First-principles data

Compound	Symmetry	System	lab value	Method	Remark	Result
hexagonal TiGeO4	P63mc	-	-	PBEsol	-	volume 22.6 Å³/atom
orthorhombic Ca5Ga2As6	Pbam	at 0.5 GPa	Ca5Ga2As6 (Pbam) at ambient pressure: volume 23.90 Å³/atom (diffraction)	PBEsol	-	volume 23.2 Å³/atom
monoclinic Bi2STe2	Cm	-	Bi2STe2 (R-3m): band gap 0.22 eV (polycrystal, from the Seebeck coefficient against temperature)	rev-vdW-DF2	doubtful: the gap is so narrow that the bands may be crossed or inverted	calculated band gap 0.09 eV
orthorhombic CrW2CN2	Amm2	-0.5% uniaxial strain along [100]	-	PBEsol	-	density of states within about 0.2 eV of the Fermi level 0.465 states/eV per atom; energy relative to the unstrained cell 0.699 meV/atom; uniaxial stress, positive in tension -4.485 GPa
NbTiSi4	C2/m	-	-	PBEsol	-	density of states within about 0.4 eV of the Fermi level 0.397 states/eV per atom
cubic Fe12Ni11C6	Fm-3m	-	-	PBE	-	lattice constant a 10.39 Å
hexagonal TaZrN2	P-6m2	-	-	PBE	-	formation energy -1.39 eV/atom
TiSnSi2O8	P-4m2	on the lattice of SnSi2GeO8	-	PBEsol	-	calculated band gap 3.91 eV
MnFe2CuGe2	P3m1	-	-	MACE-MPA-0 (machine-learned potential)	-	bulk modulus 115 GPa
tetragonal V2MoO6	P42/mnm	-	-	HSE06	-	largest spin moment on one atom 1.090 μB
Sc3Ni20B6	Fm-3m	-	-	PBE	-	largest spin moment on one atom 0.000 μB
trigonal HfNb2N3	P-3m1	-	-	PET-OMAD-S (machine-learned potential)	-	formation energy -1.43 eV/atom
cubic Ni4TiPbO8	F-43m	-	-	MACE-MPA-0 (machine-learned potential)	not the ground state	bulk modulus 135 GPa
TaNbCN	P3m1	+1% biaxial strain in the (0001) plane	-	LDA	-	density of states within about 0.2 eV of the Fermi level 0.430 states/eV per atom; mean Fermi velocity 4.520 10⁵ m/s
NiO	R-3m	-1.2% uniaxial strain along [0001]	unstrained NiO (Fm-3m): volume 9.11 Å³/atom (diffraction)	MACE-MPA-0 (machine-learned potential)	-	volume 9.5 Å³/atom
NbTi2Mo3N6	P3m1	at 2.5 GPa	-	PBEsol	-	calculated band gap 0.00 eV